First-principles data

Q: What does PBE+D3(BJ) give for B2NP (Pmm2)?
A: The computed energy gap is 0.5 eV.

Task: estimate the GW (G₀W₀@PBE) result for Bi2Mg2Ca (P-3m1) (+3% uniaxial strain along [0001], other dimensions held).
Answer: computed energy gap 1.0 eV

Q: What does GGA-PBEsol give for Co3Zn2O8 (P63mc) (+1% biaxial strain in the (0001) plane) (remark: doubtful: the gap is so narrow that the bands may be crossed or inverted)?
A: The computed energy gap is 0.1 eV.

Q: What does TPSS give for OsMoTa2 (Fm-3m)?
A: The computed energy gap is 0.0 eV.

Task: estimate the HSEsol result for rhombohedral aluminium carbide.
Answer: computed energy gap 2.1 eV
Experimentally, it has a band gap of 2.0 eV (approximate value).

Q: What does optB88-vdW give for Al5AgTe8 (F-43m)?
A: The computed energy gap is 0.0 eV.

Task: estimate the GGA-PBE result for AlInPAs (Pmm2) (+3% biaxial strain in the (001) plane).
Answer: computed energy gap 0.8 eV

Q: What does r²SCAN give for AlGaPSb (Pm)?
A: The computed energy gap is 0.7 eV.

Q: What does HSE06@PBE give for Zn2CdMgS4 (P3m1) (+1% biaxial strain in the (0001) plane, other dimensions held)?
A: The computed energy gap is 2.9 eV.

Q: What does rev-vdW-DF2 give for MoSnS4 (P-6m2) (+2.4% biaxial strain in the (0001) plane, other dimensions held)?
A: The computed energy gap is 0.0 eV.

Task: estimate the optB88-vdW result for ZnCdSSe (P-6m2).
Answer: computed energy gap 0.9 eV
Experimentally, Cd0.5Zn0.5S0.5Se0.5 (wurtzite, P63mc) has a band gap of 2.43 eV (film, 300 K, optical transmission).

Q: What does GGA-PBE give for GaAs (gallium(III) arsenide) (P63/mmc) (at 4 GPa)?
A: The computed energy gap is 0.0 eV.
Experiment gives GaAs (phase not stated) at ambient pressure a band gap of 1.4 eV (cesiated surface).

Task: estimate the SCAN result for SnSi3CGe3 (Cm).
Answer: computed energy gap 0.4 eV

Q: What does r²SCAN give for GeTiO4 (P21)?
A: The computed energy gap is 4.5 eV.

Q: What does SCAN give for Zr4MoN5 (Immm)?
A: The computed energy gap is 0.0 eV.

Q: What does PBE+D3(BJ) give for Sn5CdO6 (Pmm2)?
A: The computed energy gap is 0.0 eV.

Task: estimate the PW91 result for ordered Na0.5Li0.5C (Imm2).
Answer: computed energy gap 3.5 eV

Q: What does GGA-PBE give for an ultrathin sheet of ordered Sn0.5Ge0.5O2 (+0.8% uniaxial strain along a shortest lattice vector)?
A: The computed energy gap is 2.6 eV.

Q: What does HSE06@PBE give for NaRbSe (F-43m)?
A: The computed energy gap is 2.6 eV.

Task: estimate the WC result for PdPt3Si4 (Pm) (+1.2% shear strain between [001] and [100]).
Answer: computed energy gap 0.0 eV

Q: What does PBEsol+D3(BJ) give for ordered In0.5Ga0.5Se (R3m) (-1% biaxial strain in the (0001) plane)?
A: The computed energy gap is 0.5 eV.

Q: What does HSE06@PBE give for Ge2CO2 (I-4m2) (-2.4% biaxial strain in the (001) plane, other dimensions held)?
A: The computed energy gap is 2.9 eV.

Q: What does GW (G₀W₀@LDA) give for ZnSiN2 (zinc silicon nitride) (P3m1) (+0.5% uniaxial strain along [0001])?
A: The computed energy gap is 2.0 eV.

Task: estimate the HSE06@PBE result for ordered GaP0.5As0.5 (P3m1) (+3% biaxial strain in the (0001) plane).
Answer: computed energy gap 1.2 eV
In experiments on unstrained GaP0.5As0.5 (alloy, F-43m), the band gap is 2.0 eV (300 K).

Task: estimate the GFN1-xTB (tight binding) result for MoSSe (P63mc) (remark: doubtful: it relaxed to a cell whose proportions differ from the given one's by over 8%).
Answer: computed energy gap 1.1 eV
In experiments on MoSSe (P3m1), the band gap is 1.96 eV (film, 1 layer, 13 K, scanning tunnelling spectroscopy).

Q: What does WC give for L12 InAg3 (-0.8% biaxial strain in the (111) plane)?
A: The computed energy gap is 0.0 eV.

Task: estimate the HSE result for an ultrathin sheet of ScGe2SbS5 (-2% uniaxial strain along a shortest lattice vector).
Answer: computed energy gap 1.2 eV

Q: What does GGA-PBEsol give for BiTlCs2Br6 (Fm-3m) (-1.5% biaxial strain in the (001) plane)?
A: The computed energy gap is 1.5 eV.

Q: What does r²SCAN give for BiPb2 (P63/mmc)?
A: The computed energy gap is 0.0 eV.

Q: What does GGA-PBE give for ordered Cd0.5Zn0.5Se (P-4m2)?
A: The computed energy gap is 0.7 eV.
Measurements on Cd0.5Zn0.5Se (alloy, F-43m) find a band gap of 2.1 eV (experimental value quoted from Adachi's 2009 compilation).

Task: estimate the AM05 result for Ga2NP (Cm) (+1.5% uniaxial strain along [001], other dimensions held).
Answer: computed energy gap 0.0 eV

Q: What does PBE0@PBE give for demicheleite-(Cl) (BiSCl) (Pnma) (-0.5% biaxial strain in the (001) plane)?
A: The computed energy gap is 3.2 eV.
In experiments on unstrained BiSCl (Pnma), the band gap is 1.89 eV (experimental value quoted from Springer Materials).